First-principles data

Sr2CdO2I2 (P21/c, no. 14) | HSE06 | calculated band gap 4.08 eV
Ba2SrAl2N4 (P2/c, no. 13) | r2SCAN | calculated band gap 2.04 eV
Li4Si3(BF4)4F12 (R3, no. 146) | HSE06 | calculated band gap 9.60 eV
Cs6MgGe6Si2 (Pa-3, no. 205) | HSE06 | calculated band gap 2.09 eV
Li4Lu7HfTa4O23N (P1, no. 1) | an optimally tuned hybrid with spin-orbit coupling | calculated band gap 5.68 eV
Hf2PS2 (P-3m1, no. 164) | r²SCAN+rVV10 | calculated band gap 0.00 eV
N2S3Cl2 (thiodithiazyl dichloride) (P21, no. 4) | r²SCAN+rVV10 | calculated band gap 1.31 eV
Pr2B4O8ICl (P1, no. 1) | HSE06 (remark: 4f levels left out) | calculated band gap 5.07 eV
Mg2ZrAu (R-3, no. 148) | r2SCAN | calculated band gap 0.00 eV
LiSn2As2 (R-3m, no. 166) | rev-vdW-DF2 | calculated band gap 0.00 eV
Sr2Co2ScN3 (Cmcm, no. 63) | r2SCAN | calculated band gap 0.00 eV
Zn3In2O4 (I-4m2, no. 119) | r2SCAN | calculated band gap 0.00 eV
TiSn2As4 (P-3m1, no. 164) | r²SCAN+rVV10 | calculated band gap 0.00 eV
Ca3Y2Bi3 (P63/mcm) | HSE06 | calculated band gap 0.00 eV
NbPO5 (niobium oxide phosphate) (C2, no. 5) | r²SCANh | calculated band gap 3.94 eV
ScSbSe2 (P-1, no. 2) | r²SCAN+rVV10 | calculated band gap 0.00 eV
K2LiSb3O9 (P-3, no. 147) | HSE06 | calculated band gap 4.11 eV
MgBe6C2N2 (R-3m), no spin | r2SCAN | calculated band gap 2.39 eV
SrLa2Al2TiO9 (I4/mmm, no. 139) | HSE06 | calculated band gap 4.53 eV
Pd3InSi4 (P-1, no. 2) | r2SCAN | calculated band gap 0.00 eV
SnO (Pmn21) | HSE06 | calculated band gap 2.08 eV [measured: SnO (P4/nmm): band gap 0.7 eV]
La3YO6 (C2/m) | HSE06 | calculated band gap 5.27 eV
B2CO (Amm2, no. 38) | HSE06 | calculated band gap 2.19 eV
LuRhO3 (C2/c), no spin | r2SCAN | calculated band gap 1.81 eV [measured: LuRhO3 (perovskite, Pnma): band gap 2.2 eV (approximate)]